Task: estimate the PBEsol+SOC result for Mn2CoMg [F-43m] (remark: doubtful).
Answer: net magnetization 0.26 μB/atom

Q: What does HSE06 give for Cl6 Na2 Os1 [R-3] (-1.5% (0001) biaxial strain, out-of-plane dimension fixed)?
A: The net magnetization is 0.22 μB/atom.

Q: What does PBEsol give for Fe1 O12 Y6 [R-3]?
A: The net magnetization is 0.21 μB/atom.

Task: estimate the HSE06 result for B6 Co12 La1 [R-3m].
Answer: net magnetization 0.99 μB/atom
Experiment gives it a saturation moment per atom of 0.285 μB (5 K, at 5 T).

Q: What does PBEsol give for Cr1 Mg1 Rh2 [P4/mmm]?
A: The net magnetization is 0.56 μB/atom.

Task: estimate the r²SCAN result for Co2SbPO6 [Cmcm] (remark: not the ground state).
Answer: net magnetization 0.60 μB/atom

Task: estimate the r²SCAN result for Cr5 Cs1 Te8 [C2/m] (under an applied pressure of 0.5 GPa).
Answer: net magnetization 1.07 μB/atom

Q: What does PBEsol give for Co7 Ir2 Ni1 [P3m1] (under an applied pressure of 20 GPa)?
A: The net magnetization is 1.09 μB/atom.

Task: estimate the MS0 result for Cr1 Ni6 Pb1 [P4/mmm].
Answer: net magnetization 0.67 μB/atom

Task: estimate the PBEsol result for F6 Hg1 Rb2 Ru1 [Fm-3m].
Answer: net magnetization 0.20 μB/atom

Task: estimate the r²SCAN result for Ag1 Co4 Ti3 [P3m1].
Answer: net magnetization 0.78 μB/atom

Task: estimate the LDA result for Co1 Fe2 Mn1 [P4/mmm].
Answer: net magnetization 1.64 μB/atom

Task: estimate the HSE06 result for CoNiRu6 [Cmmm] (on the lattice of CoNiCu6).
Answer: net magnetization 0.96 μB/atom

Q: What does PBEsol give for RuCo2AgCu4 [R-3m]?
A: The net magnetization is 0.53 μB/atom.

Task: estimate the r²SCAN result for hexagonal close-packed Ni.
Answer: net magnetization 0.70 μB/atom
Experiment gives Ni (Fm-3m) a saturation moment per atom of 0.6 μB (bulk).

Task: estimate the PBEsol result for ScNi5 [P6/mmm] (+4.5% shear strain between [1-100] and [11-20]).
Answer: net magnetization 0.21 μB/atom

Task: estimate the LDA result for paramontroseite VO2 [Pnma] (+2% uniaxial strain along [001]).
Answer: net magnetization 0.33 μB/atom

Task: estimate the PBEsol result for Fe2 Ga3 Pt1 [P4/mmm].
Answer: net magnetization 0.02 μB/atom

Q: What does PBEsol+SOC give for Co2 Pd3 [Cmmm] (FM configuration)?
A: The net magnetization is 0.94 μB/atom.

Task: estimate the PBEsol result for Al3 Co1 Ni2 Ru2 [R3m] (+1% uniaxial deformation along [1-100]).
Answer: net magnetization 0.31 μB/atom

Q: What does PBEsol give for Mn2Fe2Co3 [Cm]?
A: The net magnetization is 1.65 μB/atom.

Task: estimate the N12 result for Fe1 Se6 Zr3 [R-3].
Answer: net magnetization 0.00 μB/atom

Q: What does PBEsol give for As2 Mg6 Mn1 [P-62m] (+1.5% uniaxial deformation along [0001])?
A: The net magnetization is 0.40 μB/atom.

Task: estimate the mBEEF result for Cl6 Cu1 Ni1 Rb2 [P-3m1].
Answer: net magnetization 0.30 μB/atom

Task: estimate the AM05 result for Ag1 Au1 Ti2 [Pmm2].
Answer: net magnetization 0.37 μB/atom

Q: What does PBEsol give for Ir6 Mn1 Ru1 [P4/mmm]?
A: The net magnetization is 0.00 μB/atom.

Task: estimate the HSE06 result for Cu3 Mn1 Ni1 Pd4 [Fmm2] (under an applied pressure of 6 GPa).
Answer: net magnetization 0.62 μB/atom

Q: What does PBEsol give for Ba4 Cr1 Cu1 F12 [C2/m]?
A: The net magnetization is 0.17 μB/atom.

Task: estimate the r²SCAN result for Fe3 Si1 [Fm-3m].
Answer: net magnetization 1.70 μB/atom
In the lab, it shows a saturation moment per atom of 1.2 μB (saturation magnetization).

Q: What does WC give for Co1 In2 Sc3 [P4/mmm] (under an applied pressure of 15 GPa)?
A: The net magnetization is 0.00 μB/atom.

Q: What does HSE06 give for Co1 Pt1 Y2 [P4/mmm]?
A: The net magnetization is 0.16 μB/atom.

Q: What does PBEsol give for Ni7Pd2 [P-31m]?
A: The net magnetization is 0.57 μB/atom.